DFT results

LaAg2Al2 in I4/mmm, +3% uniaxial strain along [110] by rev-vdW-DF2 (remark: without LO-TO splitting) → highest phonon wavenumber at q = 0 (without LO–TO splitting) 346 1/cm
ScSbCo2O6 in R3 by PET-OMat-S (machine-learned potential) (remark: not the ground state) → C44 77.25 GPa, Poisson's ratio νH in the Hill approximation 0.303, longitudinal sound speed in the polycrystalline material 6.934 km s⁻¹, polycrystalline shear wave velocity 3.684 km s⁻¹, ΘD (elastic) 544.5 K
fergusonite LaNbO4, -1% biaxial strain in the (010) plane by r2SCAN → E_strained − E_unstrained 2.275 meV per atom, average in-plane stress (tensile positive) -2.632 GPa
Cr3Si-type Mo3Sn, -3% biaxial strain in the (001) plane by HISS → softest optical mode frequency at q = 0 (negative if unstable) 108.4 1/cm
Zr4Nb4AlGa3 in Amm2 by PET-MAD-S 1.6 (machine-learned potential) → highest Gamma-point phonon wavenumber of the calculated cell 317.4 1/cm
Y2Se3 in P-3m1 by HSE12 → computed bandgap 2.0 eV
CdZnSe2 in R3m, -2% biaxial strain in the (0001) plane by mTASK → computed lowest direct bandgap 2.261 eV [experimental value: unstrained CdZnSe2 (alloy, F-43m): band gap = 2.1 eV (experimental value quoted from Adachi's 2009 compilation)]
ZnCuTeF in P4/nmm by PET-MAD-S 1.6 (machine-learned potential) → E_form -0.9 eV/atom